Calculated properties

iron diboride in Pnma / derived from AMSET without the carriers' screening of phonons (r²SCAN's bands fitted to HSE06's, with spin-orbit coupling), and from the phonons' Boltzmann equation (r²SCAN) / ZT_max (p-type, T = 900 K, κ_ph scaled from 300 K): 0.441
AsIn4P3 in I-42m / r²SCAN+rVV10 / calculated bandgap energy: 0.8 eV
Sm3AlS6 in Cmc21 / BEEF-vdW (remark: 4f levels left out) / calculated bandgap energy: 2.3 eV
calcium nickel phosphide (Ca2Ni7P4) in Pmn21 / DFT (r2SCAN) / formation enthalpy: -0.8 eV atom⁻¹
Cu2PS4 in I-42m / DFT (r2SCAN) / mean atomic volume: 19 Å³/atom
BCr3O6 in Pnma / Boltzmann equation in the hybrid HSE06 / proportion of lattice thermal conductivity due to interband phonon tunnelling at 300 K (Boltzmann transport, HSE06): 1.79 % / phonon ⟨Γ/ω⟩ at 300 K (HSE06, BTE): 0.56 %
RuIn3 intermetallic in P42/mnm / Boltzmann equation in the hybrid HSE06 / proportion of lattice thermal conductivity due to interband phonon tunnelling at 300 K (Boltzmann transport, HSE06): 4.60 % / lattice thermal conductivity anisotropy κ_max/κ_min at 300 K (HSE06): 1.2 / phonon thermal conductivity κ_ph at 300 K in the direction of poorest heat conduction, calculated with HSE06: 3.77 W/(m·K) / average frequency-normalised phonon broadening at 300 K at the HSE06 level: 1.1 % / average κ_L at 300 K (HSE06, BTE): 4.28 W/(m·K) [measured: thermal conductivity = 2 W/(m K) (polycrystal, 290 K, steady state)]
Ca2TbRuO6 in P21/c / hybrid DFT (HSE06) (remark: 4f levels left out) / calculated min. direct gap: 2.70 eV
sulphotsumoite (Bi3STe2) / r²SCAN+rVV10 / ρ: 7.82 g/cc / E_hull (compound itself excluded from the hull): 53 meV atom⁻¹ / E_coh per atom: 2.85 eV atom⁻¹ / D(E_F): 0.03 per eV per atom [measured: density = 8.03 g/cm³ (sulphotsumoite, from X-ray cell)]
BaTiN2 in P4/nmm, (001) surface / r²SCAN+rVV10 / γ_surf: 0.6 J/m²
Er4Sb3Te in Pmmm / r²SCAN+D4 / ρ: 8.48 g/cc / E_hull (compound itself excluded from the hull): 2 meV atom⁻¹ / D(E_F): 0.23 per eV per atom
lithium chromium titanium oxide (Li2Cr2TiO6) in C2/m, temperature: 300 / Boltzmann equation in PET-OMat, on a structure that the potential relaxed and DFT didn't / coherence fraction κ_C/κ_L at 300 K (MLIP, BTE): 13.62 % / 4-phonon scattering normalised by total scattering for heat-transporting modes at 300 K (phonon Boltzmann equation, MLFF): 24.3 % / Λ_50 at 300 K (phonon BTE, MLIP): 16.6 nm / a-axis lattice thermal conductivity at 300 K (BTE, machine-learned potential): 3.70 W/(m·K) / BTE-calculated LTC along the b axis at 300 K using a machine-learning force field (MLFF): 8.20 W/(m·K) / κ_L along c at 300 K (MLIP-BTE): 3.31 W/(m·K)
strontium lutetium oxide in Cmcm / hybrid DFT (HSE06) / calculated bandgap energy: 4.7 eV
lithium neptunium antimonide (LiNpSb2) in P4/nmm / Meep, on r²SCAN / polarization extinction ratio (PER) of the wire grid at 248 nm: 29.5 dB / WGP transmission T (λ = 248 nm): 46 %
silver tantalum sulfide (Ag3TaS4) in P-43m / AMSET without the carriers' screening of phonons (r²SCAN's bands fitted to HSE06's, with spin-orbit coupling) / n-type carrier mobility at 600 K computed with AMSET: 28 cm2/V·s / AMSET power factor at 600 K and optimal electron doping: 5.7 μW/(cm K²) / AMSET-predicted Seebeck coefficient α at 600 K for 10¹⁹ cm⁻³ electron doping: -371 μV K⁻¹ / peak n-type ZT at 600 K with an assumed lattice thermal conductivity: 0.28 / second-best-axis μ_n at 600 K computed with AMSET: 28 cm2/V·s / intrinsic electron–polar-phonon scattering rate at 600 K: 54.0 per ps
silver tetrathiotungstate in I-42m / a thermal average over PBEsol's bands (fitted to HSE06's, with spin-orbit coupling) / electron conductivity mass m*_c from the HSE06 band structure: 0.660 m0
Mg3Al14O24 in Cm / DFT (r2SCAN) (remark: the crystal is unstable) / −ΔE_rxn with H2O(s): 0.52 eV per molecule
CN2Y6 in C2/m / DFT (r2SCAN) / electrical resistivity due to phonon scattering at 300 K in the direction of highest conductivity (r²SCAN plus any spin-orbit coupling correction): 33.02 micro-ohm cm
AsCSc3 in Cmcm / r²SCAN+rVV10 / maximum magnetic moment on an individual atom: 0.13 μB / magnetic polarization J: 0.00 T / magnitude of the spin polarisation P at the Fermi energy: 0.00 %
γ-CuTi in P4/nmm / DFT (r2SCAN) / formation enthalpy: -0.1 eV atom⁻¹ [measured: formation enthalpy = -22.25 kJ/mol (calorimetry)]
titanium boride (Ti2B3) in Cmcm / DFT (r2SCAN) / mean atomic volume: 9 Å³/atom
Pd5Hg2In intermetallic in I4/mmm / DFT (r2SCAN) / bulk modulus K: 143 GPa
lanthanum nickel phosphide (LaNi4P3) in P4/mmm / DFT (PBEsol) / shear modulus G: 42 GPa / modulus of elasticity: 113 GPa
calcium platinum germanide (CaPtGe) in Pnma / DFT (r2SCAN) / attenuation length at a wavelength of 30.4 nm from time-dependent DFT: 16.0 nm / attenuation length at a wavelength of 58.4 nm from time-dependent DFT: 17.9 nm / TDDFT reflectance at 30.4 nm: 1.45 % / TDDFT reflectance at 58.4 nm: 2.6 %
gadolinium orthovanadate in I41/a, (001) surface / DFT (r2SCAN) / ionisation energy: 7.5 eV
wurtz-stannite CdCu2S4Si, (110) surface / r²SCAN+rVV10 / γ_surf: 0.5 J/m²
TiNiSb in F-43m / r²SCAN, quasi-harmonic to first order / average linear CTE at 300 K (r2SCAN): 10.7 ×10⁻⁶ K⁻¹ / mean linear CTE (300–1000 K, r2SCAN): 11.1 ×10⁻⁶ K⁻¹ / r2SCAN-calculated mean Grüneisen constant at 300 K: 1.76 / constant-volume thermal pressure coefficient at 300 K from the r2SCAN functional: 4.06 MPa/K
BFe6Si2 in P-62m / DFT (r2SCAN) / shear modulus G: 105 GPa / modulus of elasticity: 270 GPa
tantalum selenide (Ta2Se9) in P-1 / r²SCAN+rVV10 / mean atomic volume: 26 Å³/atom
monazite-type CaSO4 in P21/c / DFT (r2SCAN) / net spin moment: 0.0 μB per atom
AgZn2InS4 in I-4 / hybrid DFT (HSE06) / mean atomic volume: 22 Å³/atom
CuHg2AlTe4 in Pmn21, temperature: 300 / Boltzmann equation in PET-MAD, on a structure that the potential relaxed and DFT didn't / directionally averaged lattice contribution to the thermal conductivity at 300 K (MLFF + BTE): 1.26 W/(m·K) / highest principal lattice thermal conductivity at 300 K from the Peierls–Boltzmann equation with a machine-learned force field: 1.34 W/(m·K) / smallest principal value of the MLIP-based BTE lattice thermal conductivity tensor at 300 K: 1.13 W/(m·K) / ratio of largest to smallest principal lattice thermal conductivity at 300 K from the phonon Boltzmann equation with a machine-learnt potential: 1.18 / average isotopically pure lattice thermal conductivity at 300 K (BTE, machine-learning potential): 1.26 W/(m·K) / mean frequency-normalised phonon linewidth at 300 K from MLIP-based Boltzmann transport: 3.80 %